Simulation summary

When Rh3In5GaTe in Fmm2 is calculated with DFT (r2SCAN), the bulk modulus is 103 GPa. We ran HSE06+D3 on CaHg3Cd3O6(OH)Cl in P-3m1 and found that its formation energy is -1.09 eV/atom. We ran DFT (r2SCAN) on TaWC2 (10-12) in P63/mmc and found that its work function is 4.17 eV. We ran DFT (r2SCAN) on BiTaO4 in C2/c and found that its density is 9.53 g/cm³, its energy above competing phases is 40 meV/atom and its cohesive energy is 5.99 eV/atom. In experiments on BiTaO4 (phase not stated), the density is 9.149 g/cm³ (from XRD lattice parameters). When CuZnSc2GaO6 in P21/m is calculated with DFT (r2SCAN), the density is 4.88 g/cm³, the energy above competing phases is 26 meV/atom and the cohesive energy is 5.61 eV/atom. When ordered Mg0.8Cd0.2Te (102) in P21 (atoms: as cut, against: water) is calculated with r²SCAN+rVV10, the semilocal ionisation energy is 5.24 eV, the semilocal electron affinity is 2.53 eV, the margin for making hydrogen at pH 7 without a hybrid is 1.50 eV, the margin for making oxygen at pH 7 without a hybrid is -0.01 eV and the limiting margin for splitting neutral water without a hybrid is -0.01 eV. We ran r²SCAN+rVV10 on ordered In0.5Ga0.5As in Pca21 and found that its shear modulus is 37 GPa and its Young's modulus is 93 GPa. We ran DFT (r2SCAN) on TaMnCo2Sb2 in P-4m2 and found that its net magnetic moment is 0.67 μB/atom. When Cs2CuPdI5 in P4/mmm is calculated with DFT (r2SCAN), the volume is 39.7 Å³/atom. When BaLaCuTiO6 (100) in P4/mmm is calculated with DFT (r2SCAN), the surface energy is 1.33 J/m2. We ran DFT (r2SCAN) on Ti5Ge4 in Pnma and found that its elongation of the equilibrium shape is 1.01, its flatness of the equilibrium shape is 1.04, its share of the equilibrium shape on its main form of face is 17 %, its mean surface energy of the equilibrium shape is 1.79 J/m², its formation energy of a 5 nm particle is -0.515 eV per atom and its sphericity of the equilibrium shape is 0.97. We ran r²SCAN0 on ThB2O5 in C2/c and found that its net magnetic moment is 0.00 μB/atom. When Ca12RhCu11As12 (11-24) in P-62m is calculated with RPBE, the adsorption energy of C by RPBE is 2.79 eV. We ran hybrid DFT (HSE06) on Tm3CuGeS7 in P63 (remark: 4f levels left out) and found that its computed least direct gap is 2.70 eV and its computed band gap with spin-orbit coupling is 2.69 eV. We ran DFT-PBEsol on B1 ScS (compare: structure) and found that its volume in PBEsol is 17.04 Å³ per atom and its formation energy in PBEsol is -2.009 eV per atom. As measured, it has a volume of 17.23 Å³/atom (diffraction) and a formation enthalpy of -413 kJ/mol (NaCl type, 298 K). When BaCaYRu4Si4 in Cmmm is calculated with DFT (r2SCAN), the net magnetic moment is 0.00 μB/atom.